Simulation summary

trigonal CuISe4Sn4 (P3m1, No. 156)
functional: HSEsol
calculated bandgap energy: 0.55 eV

hexagonal AgCuGa2O4 (P-6m2, No. 187)
functional: DFT (r2SCAN)
total magnetic moment per atom: 0.00 μB per atom

La2MgBi (Fm-3m)
functional: DFT (r2SCAN)
mass per unit volume: 6.66 g/cc
E_compound − E_competing phases: 244 meV atom⁻¹
energy of cohesion: 3.45 eV per atom
density of states at the Fermi level: 0.97 per eV per atom

orthorhombic KLiO (Cmce, No. 64)
functional: DFT (r2SCAN)
V/N: 14.5 Å3/atom

Bi2HgTe4 (R-3m)
functional: r²SCAN+D4
V/N: 33.2 Å3/atom

orthorhombic Ni2Os4Sc3 (Cmcm, No. 63)
functional: r²SCAN, at 300 K with vibrations
V(300 K) from r2SCAN with phonon contributions: 15.70 Å3/atom

tetragonal tellurium(IV) oxide (I41/amd, No. 141)
functional: hybrid DFT (HSE06)
calculated bandgap energy: 1.21 eV
expt.: TeO2 (P41212): band gap = 3.58 eV (powder, 295 K, diffuse reflectance)

cubic AuCl3Cs3Rb (Pm-3m, No. 221)
functional: DFT (r2SCAN)
V/N: 42.8 Å3/atom

γ-SeO2 (Pmc21)
functional: r²SCAN+rVV10
highest Γ-point phonon frequency without LO–TO splitting: 933 cm-1
dominant Raman peak position (120–400 cm⁻¹ window): 257 cm-1
Raman efficiency of the most intense line between 120 and 400 cm⁻¹: 277.0 10⁻⁹ per cm and steradian
fraction of the full spectrum's integrated Raman intensity due to the strongest line from 120 to 400 cm⁻¹: 10 %
total Raman scattering efficiency in the 120–400 cm⁻¹ range (excluding LO modes): 1270.7 10⁻⁹ per cm and steradian

rhombohedral AlCu3Mg2 (R-3m, No. 166)
functional: DFT (r2SCAN)
total magnetic moment per atom: 0.00 μB per atom

tetragonal As2Cd2CuSe6Tl (I-42m, No. 121)
functional: DFT (r2SCAN)
heat of formation: -0.41 eV per atom

tetragonal Sb2TiZn (I-42d, No. 122)
functional: r²SCANh
total magnetic moment per atom: 0.00 μB per atom